Calculated properties

bismuth tantalate (C2) was studied in HSE06, where its density ρ equals 8.182 g cm⁻³, its mean nearest-neighbor separation equals 1.966 angstrom, its unit-cell edge length a equals 5.759 angstrom, its cell length c equals 6.141 angstrom, its β angle of the conventional unit cell equals 109.6 degrees and its average nearest-neighbor distance at the 4-coordinate Ta site equals 1.940 angstrom. Measurements on BiTaO4 (phase not stated) find a density of 9.149 g/cm³ (from XRD lattice parameters).
ScLa₄ (R-3m) (at 0.5 GPa) was studied in PBEsol, where its volume per atom equals 31.1 A^3/atom.
Within MACE-MPA-0 (machine-learned potential), TaIrGe (P-6m2) is found to have a ΔE_f of -0.48 eV per atom.
RhCsF₆ (R-3) was studied in r2SCAN+SOC, where its largest on-site spin moment equals 1.258 μ_B and its max. abs. orbital moment on a single atom equals 0.005 μ_B.
Within RPA@r2SCAN, W2Si (P-3m1) is found to have a ΔE_f of 0.25 eV per atom.
Within MACE-MPA-0 (machine-learned potential), Al₅Ir₄W (P4/mmm) (remark: without LO-TO splitting) is found to have a highest phonon wavenumber at q = 0 (without LO–TO splitting) of 383 cm⁻¹.
Ni₃Ca₂As (R-3m) (on the lattice of Ca2Rh3As) was studied in WC, where its calculated bandgap energy equals 0.00 eV.
ScRbO₂ (I-42d) (at 3 GPa) was studied in PBEsol, where its volume per atom equals 17.7 A^3/atom. When ScRbO2 (P63/mmc) at ambient pressure is measured, the volume is 14.63 Å³/atom (diffraction).
Within vdW-DF-cx, Bi₂InSr (C2/m) is found to have an electronic density of states near the Fermi level (within about 0.4 eV) of 0.451 states/eV per atom.
Ru₂Mg₂P (P4/mbm) was studied in TM, where its electronic density of states near the Fermi level (within about 0.2 eV) equals 0.332 states/eV per atom.
wurtzite zinc sulfide was studied in PET-OMat-S (machine-learned potential), where its volume per atom equals 20.2 A^3/atom. Measurements on it find a volume of 19.81 Å³/atom (diffraction).
PdPt₆Ti (P4/mmm) (at 10 GPa) was studied in LDA, where its electronic density of states near the Fermi level (within about 0.2 eV) equals 0.862 states/eV per atom.